CO2 [P42/mnm, #136]
functional: r²SCAN+D3(BJ)
remark: doubtful
hole effective mass (harmonic mean over directions): 3.006 mₑ

Ir2Sc4Li [R-3m, #166]
functional: HSE03
DOS near E_F (about ±0.2 eV): 0.764 states/eV per atom

SnTaHf2S8 [P3m1, #156]
functional: r²SCAN+rVV10
formation energy per atom: -1.4 eV atom⁻¹

AlNbF3 [Pm-3m, #221]
functional: LDA
formation energy per atom: -1.7 eV atom⁻¹

La2Cu2AlGa5 [Amm2], +2.4% uniaxial strain along [001]
functional: PET-OMat-S (machine-learned potential)
atomic volume: 20 Å³/atom

NbTaK2O6 [Imm2, #44]
functional: r²SCAN+rVV10
remark: doubtful: it includes the strain energy of another functional's geometry
formation energy per atom: -2.9 eV atom⁻¹

S [P3221, #154], +1% uniaxial strain parallel to [0001]
functional: RS-DDH
computed minimum vertical band gap: 3.810 eV

Zr2Si [P63/mmc]
functional: r²SCAN+D3(BJ)
computed energy band gap: 0.0 eV
observed: Zr2Si (tetragonal, I4/mcm): band gap = 0 eV (metallic, no gap)

Y2O2Te [I4/mmm, #139], biaxially strained by +2% in the (110) plane, cell otherwise fixed
functional: r²SCAN
lowest ω_opt(Γ) (< 0 if imaginary): 44.57 1/cm
mean high-frequency relative permittivity: 6.262
static refractive index n(0) averaged over directions: 2.502

SiO2 [P1, #1]
functional: GLLB-SC
computed energy band gap: 10.4 eV
observed: SiO2 (quartz, P3121): band gap = 9.0 eV (approximate)

AgCoBa2N2 [Pmmm, #47]
functional: r²SCAN
density ρ: 6.316 g cm⁻³
average nearest-neighbor distance: 2.221 Å
unit cell dimension a: 3.622 Å
cell length b: 4.247 Å
unit-cell parameter c: 8.023 Å
mean distance between the silver site and the 2 closest atoms: 2.124 Å

Ga2B2P3Sb [R3m, #160], biaxially strained by +4.5% in the (0001) plane, cell otherwise fixed
functional: r²SCAN
hole effective mass (harmonic mean over directions): 0.191 mₑ
strain energy: 49.74 meV per atom
mean in-plane stress (negative in compression): 9.164 GPa

HgCd3S4 [R3m]
functional: HSE06
remark: doubtful: it includes the strain energy of another functional's geometry
formation energy per atom: -0.6 eV atom⁻¹

YLa7O12 [Pm, #6], (001) biaxial strain, ε = -0.8%
functional: PET-OMat-S (machine-learned potential)
strain energy: 1.206 meV per atom
mean in-plane stress (negative in compression): -1.545 GPa

VNi [Pmma]
functional: PBEsol
lowest ω_opt(Γ) (< 0 if imaginary): 71.41 1/cm

BiSnAg4 [F-43m, #216]
functional: SevenNet-l3i5 (machine-learned potential)
longitudinal acoustic velocity (polycrystalline average): 2.857 km/s
transverse elastic wave velocity in the polycrystal: 1.058 km/s
Debye temperature derived from elastic moduli: 128.6 K

PdPtNi4Mn2 [Pmmm, #47], (001) biaxial strain, ε = +0.75%
functional: HISS
total magnetic moment per atom: 1.6 μB per atom

Sc6AsN5 [P31m, #157]
functional: PBEsol
computed energy band gap: 1.7 eV

BiRuCeO [P4/nmm, #129]
functional: r²SCAN+SOC
DOS near E_F (about ±0.2 eV): 1.306 states/eV per atom
largest local spin magnetic moment μ_spin: 0.815 μ_B
magnitude of the largest atomic orbital magnetic moment: 0.255 μ_B

NiCo6Ge [P-6m2], -0.75% biaxial strain in the (0001) plane
functional: HSE06
remark: doubtful: the run may have ended in a false, metastable or unconverged electronic or spin state
DOS near E_F (about ±0.2 eV): 0.329 states/eV per atom
spin polarisation in the vicinity of the Fermi level: -28.81 %
largest local spin magnetic moment μ_spin: 2.004 μ_B

CuSnBaSe3 [P21/m, #11]
functional: PET-OMat-S (machine-learned potential)
atomic volume: 28 Å³/atom

SnLi2O3 [Cmc21, #36]
functional: LDA
computed energy band gap: 2.1 eV

Nb2Hf3Se9Te [P3m1, #156]
functional: rVV10
atomic volume: 25 Å³/atom

SnCoCuAg [Pmmm, #47], sheared by +1.5% between the [010] and [100] axes
functional: PET-OMAD-S (machine-learned potential)
strain energy: 0.849 meV per atom
shear stress σ_s: 1.250 GPa

Al4RhRu2 [R-3m, #166]
functional: HSE06
computed energy band gap: 0.0 eV

ThK4O4 [C2/m, #12]
functional: HSE06
incompressibility: 30 GPa

Hf2NbSe2Te4 [P3m1, #156]
functional: rVV10
atomic volume: 29 Å³/atom

massicot (PbO), +2% uniaxial strain parallel to [010]
functional: r²SCAN
energy at which optical absorption first reaches 10 per micrometre: 2.982 eV
589 nm reflectivity: 21.50 %
refractive index at 589 nm: 2.729
k at 589 nm: 0.000
refractive index at 193 nm: 1.908
k at 193 nm: 1.564
observed: unstrained PbO (Pbcm): refractive index = 2.61 (mineral optics)

Ni6Fe5Ge [Immm, #71]
functional: PBEsol
atomic volume: 11 Å³/atom

chalcopyrite GaAgTe2, -0.5% uniaxial strain parallel to [110]
functional: r²SCAN
electron effective mass: 0.08 mₑ

Ba2GeS3 [C2/c, #15]
functional: HSE03
computed minimum vertical band gap: 2.909 eV
median optical transition energy: 5.284 eV

Al2Rh3Ru3 [Pmmm, #47]
functional: r²SCAN
atomic volume: 14 Å³/atom